Computed values

r2SCAN meta-GGA run on AgCrSi2O6 [C2/c] finished: net spin moment = 0.30 μ_B/atom
DFT-LDA run on Sn2Sb2Te5 [R3m], +1% biaxial strain in the (0001) plane finished: calculated bandgap = 0.00 eV
GGA-PBE run on diplatinum silicide [P-62m], +2.4% biaxial strain in the (0001) plane finished: mean atomic volume = 15.0 Å³/atom; vs experimental value: unstrained Pt2Si (I4/mmm): volume 15.49 Å³/atom (diffraction)
r2SCAN meta-GGA run on MgSn5O6 [Cm], +2.4% uniaxial strain along [010] finished: calculated E_g^dir = 1.762 eV
r2SCAN meta-GGA run on Zn2SSe [P3m1], +1.5% biaxial strain in the (0001) plane finished: mean atomic volume = 21.6 Å³/atom
GGA-PBE run on rutile HfO2 [P42/mnm] finished: calculated bandgap = 3.98 eV; vs experimental value: HfO2 (amorphous): band gap 5.7 eV (electron energy loss spectroscopy)
GGA-PBEsol run on Cd3HgTe4 [Cm], +2% biaxial strain in the (100) plane (remark: doubtful: the gap is so narrow that the bands may be crossed or inverted) finished: calculated E_g^dir = 0.162 eV; vs experimental value: Cd0.75Hg0.25Te (alloy, F-43m): optical gap 1.03 eV (film, electrodeposited, annealed at 300 C, optical absorption)
GGA-PBEsol run on BaMn2Sb2 [I4/mmm], +2.4% uniaxial strain along [110], other dimensions held (remark: not the ground state) finished: net spin moment = 1.44 μ_B/atom
GGA-PBEsol run on Cd2Zn3S5 [R3m] finished: orientationally averaged effective hole mass (harmonic average) = 0.405 m_0
HSE06@PBE run on CdZnSe2 [P3m1] finished: calculated E_g^dir = 1.621 eV; vs experimental value: CdZnSe2 (alloy, F-43m): band gap 2.1 eV (experimental value quoted from Adachi's 2009 compilation)
AM05 run on CdZnSSe [Pmm2] finished: calculated bandgap = 0.95 eV; vs experimental value: Cd0.5Zn0.5S0.5Se0.5 (wurtzite, P63mc): band gap 2.45 eV (film, 300 K, optical transmission)
r2SCAN+D4 run on ThAu [Cmcm], +3% biaxial strain in the (001) plane, other dimensions held finished: density of electronic states g(E) within roughly 0.2 eV on either side of the Fermi level = 1.114 states/eV per atom, average v_F = 3.191 10⁵ m/s
GGA-PBEsol run on GdCuInO4 [I4mm] finished: a-axis length = 3.831 Å, c = 11.47 Å, mass density = 7.885 g cm⁻³, mean nearest-neighbour (NN) spacing = 2.083 Å
GGA-PBEsol run on CsCl-type IrGa [Pm-3m] finished: mean atomic volume = 13.9 Å³/atom; vs experimental value: volume 13.55 Å³/atom (diffraction)
GFN1-xTB (tight binding) run on AlB3N4 [P3m1], +1% biaxial strain in the (11-20) plane finished: orientationally averaged effective hole mass (harmonic average) = 2.381 m_0, energy relative to the unstrained structure = 2.846 meV/atom, avg. in-plane stress (+ = tension) = 6.195 GPa
EAM (force field) run on Ta [Fm-3m] finished: mean atomic volume = 17.7 Å³/atom; vs experimental value: Ta (P-421m): volume 18.41 Å³/atom (diffraction)
GGA-PBE run on FePt3Ni2 [Pmmm], +1.5% biaxial strain in the (001) plane (remark: doubtful) finished: density of electronic states g(E) within roughly 0.4 eV on either side of the Fermi level = 1.234 states/eV per atom, degree of spin polarisation around E_F = -43.09 %, largest single-site spin moment (m_max) = 3.038 μ_B, energy relative to the unstrained structure = 7.054 meV/atom
GGA-PBE run on BGaAl2Sb4 [Cm] (remark: doubtful: the gap is so narrow that the bands may be crossed or inverted) finished: calculated bandgap = 0.07 eV
GGA-PBE run on FeTaTe4 [P2/m] finished: net spin moment = 0.11 μ_B/atom
GGA-PBE run on HfRuN2 [P4/mmm] finished: net spin moment = 0.13 μ_B/atom
MACE-MPA-0 (machine-learned potential) run on potassium cobalt fluoride [P4/mmm] finished: mean atomic volume = 14.3 Å³/atom; vs experimental value: KCoF3 (Pm-3m): volume 13.49 Å³/atom (diffraction)
GW (G0W0@PBE) run on lead sulfide [Cmcm] finished: calculated bandgap = 1.40 eV; vs experimental value: PbS (phase not stated): band gap 0.4 eV (195 K)
r2SCAN meta-GGA run on AlBN2 [R3m], +1% biaxial strain in the (0001) plane finished: frequency of the lowest Γ-point optical mode (negative values denote imaginary frequencies) = 316.5 cm-1
GGA-PBE run on InB2P3 [R3] finished: orientationally averaged effective hole mass (harmonic average) = 0.342 m_0